V3K2Cs2F10 (C2/m)
functional: r2SCAN+U
V/N: 17 Å³/atom

Li4BaBi2 (R-3m)
functional: HSE06
V/N: 26 Å³/atom

Ti5SiAs2 (Fmmm)
functional: r²SCAN
V/N: 16 Å³/atom

SF9As (P6_3)
functional: PBE+D3
V/N: 16 Å³/atom

Zr3NiTe6 (P-1)
functional: r²SCAN
V/N: 31 Å³/atom

BiKP2O7 (P1)
functional: r²SCAN
V/N: 16 Å³/atom

NbLiN2 (Fdd2)
functional: r2SCANh
V/N: 10 Å³/atom

Pb3O5Se (Cmc2_1)
functional: PBE
V/N: 22 Å³/atom

Ni5Zr3Te6 (P31m)
functional: r2SCAN+rVV10
V/N: 23 Å³/atom

LiNiScAsO6 (R3)
functional: r2SCAN+U
V/N: 10 Å³/atom

HoAs (Fm-3m)
functional: PBE
V/N: 24 Å³/atom
measured: volume = 24.02 Å³/atom (diffraction)

SnCa3S5 (C2/m)
functional: r²SCAN
V/N: 25 Å³/atom

MnSn(BO3)2 (R-3)
functional: PBE+U
V/N: 11 Å³/atom
measured: volume = 10.15 Å³/atom (diffraction)

yttrium(III) fluoride (Pmmn)
functional: r²SCAN
V/N: 12 Å³/atom
measured: YF3 (Pnma): volume = 11.95 Å³/atom (diffraction)

ZrAsTe (Immm)
functional: r2SCAN+rVV10
V/N: 24 Å³/atom

Rb2Zr2O5 (P-6m2)
functional: r²SCAN
V/N: 20 Å³/atom